According to r²SCAN+rVV10, ZrMo4N5 in Immm has a density of states within about 0.2 eV of the Fermi level of 0.478 states/eV per atom.

At the HSE06@PBE level, Bi2Ca2Ba in P-3m1 shows a calculated smallest direct gap of 1.908 eV.

According to PET-OMat-S (machine-learned potential), Bi2SbSe3 in P-3m1 has an energy of formation of -0.1 eV/atom.

At the r2SCAN level, SnTiBa2O6 in P4/mmm (+1% isotropic strain within the (110) plane) shows a strain normal to the (110) plane of -0.660 %.

According to r2SCAN, Zn7CoFe2O10 in P1 has a net moment of 0.1 μB/atom.

According to PET-MAD-S 1.6 (machine-learned potential), HgAl in P-6m2 (remark: doubtful: it relaxed to a cell whose proportions differ from the given one's by over 8%) has a lowest optical phonon at the zone centre (negative if imaginary) of 100.4 cm⁻¹.

According to PET-OMat-S (machine-learned potential), Pb4Zn2SeTe5 in Pm (-0.5% uniaxial strain along [100]) has a volume of 34 Å³/atom.

According to PBE, ordered In0.25Ga0.75N in P-6m2 (using the InAl3N4 cell parameters) has a calculated smallest direct gap of 1.315 eV. In experiments on In0.25Ga0.75N (alloy, wurtzite, P63mc), the band gap is 2.71 eV (film, spectroscopic ellipsometry).